Simulation summary

1. TaSi2C3 [P3m1]: PET-MAD-S 1.6 (machine-learned potential) (remark: without LO-TO splitting) highest phonon wavenumber at q = 0 (without LO–TO splitting) 841 cm-1
2. CsPbI3 (cesium lead iodide) [#140], +3.6% strain applied along the [100] axis: PBE+D3 harmonic mean of the directional hole effective masses 0.200 m₀
3. Fe4Co [#139]: PBEsol spin polarisation near the Fermi level 22.41 %, largest on-site spin moment 2.549 Bohr magnetons
4. Pt2PAsSe6 [Cm]: rev-vdW-DF2 average distance from the Pt site to its 6 nearest neighbors 2.570 Å
5. Ba2AuSbSe4 [#47]: LAK DOS within ~0.2 eV of EF 0.207 states/eV per atom
6. LuN2 [Fm-3m]: PBEsol DOS within ~0.2 eV of EF 1.211 states/eV per atom, avg. Fermi velocity vF 3.637 10⁵ m/s, Drude plasma energy ħω_p averaged over directions 7.119 eV, ρ0λ averaged over transport directions 4.896 10⁻¹⁶ Ω m²
7. SnO, sheet: MS2 ionisation energy 5.76 eV
8. brannerite-type thorium titanate, +3% strain applied along the [001] axis: SevenNet-l3i5 (machine-learned potential) strain energy per atom 7.227 meV per atom, uniaxial stress σ (positive in tension) 5.684 GPa
9. Ba2BiSbO6 [Fm-3m], +1.2% biaxial strain in the (001) plane: PBE harmonic mean of the directional hole effective masses 0.671 m₀, strain energy per atom 3.342 meV per atom, average in-plane stress (σxx + σyy)/2 (tensile > 0) 2.928 GPa
10. HfZrO4 (HZO) [#166], using the HfTiO4 cell parameters: PBEsol calculated minimum direct band gap 3.919 eV
11. rutile hafnium oxide: GW (G0W0@PBE) calculated Eg 5.49 eV [experimental value: HfO2 (monoclinic, P21/c): band gap 5.8 eV]
12. BaHfN2 [#160], +2.4% isotropic strain within the (0001) plane: PBEsol (remark: without LO-TO splitting) highest phonon wavenumber at q = 0 (without LO–TO splitting) 786 cm-1
13. KLiSbNbO6 [#146]: PBE cell volume per atom 12.3 Å3/atom
14. In3Te4 [#166], +2.4% isotropic strain within the (0001) plane: vdW-DF-cx DOS within ~0.2 eV of EF 0.280 states/eV per atom
15. Heusler FeCo2In [Fm-3m], -1.5% biaxial strain in the (001) plane: PBEsol mass per unit volume 9.495 g/cm³, average nearest-neighbor distance ⟨dNN⟩ 2.541 Å, minimum distance from In to its nearest neighbors 2.541 Å, longest In bond length in the first coordination shell 2.541 Å, lattice strain Δd/d0 of the (001) planes 2.195 %
16. CoPdSi2 [P4/mmm]: PBE (remark: doubtful: it includes the strain energy of another functional's geometry) formation energy -0.27 eV atom⁻¹
17. KTi2TaO6 [#99], P = 15 GPa: r²SCAN (remark: not the ground state) magnetization M 0.17 μ_B/atom
18. InBiO4 [Cmcm]: LDA cell volume per atom 14.7 Å3/atom
19. M'-YTaO4 [P2/c], -1.6% biaxial strain in the (001) plane: PBE longest Ta bond length in the first coordination shell 2.231 Å, lattice strain Δd/d0 of the (001) planes 1.081 %
20. tetragonal InTe [I4/mcm], at 6 GPa: SevenNet-l3i5 (machine-learned potential) cell volume per atom 27.6 Å3/atom [experimental value: InTe (Fm-3m) at ambient pressure: volume 29.22 Å³/atom (diffraction)]
21. Al7N2P3As2 [#44], +1% strain applied along the [001] axis: PBEsol (remark: doubtful: the gap is so narrow that the bands may be inverted) effective mass of electrons 0.17 m₀
22. Pd3Ga2AlI2 [#119]: PBE+D3(BJ) formation energy -0.51 eV atom⁻¹
23. Li2S (lithium sulfide) [#194]: PBE cell volume per atom 14.2 Å3/atom [experimental value: Li2S (Fm-3m): volume 15.62 Å³/atom (diffraction)]
24. WSe2 (tungsten diselenide), 2D sheet: PBE calculated Eg 1.56 eV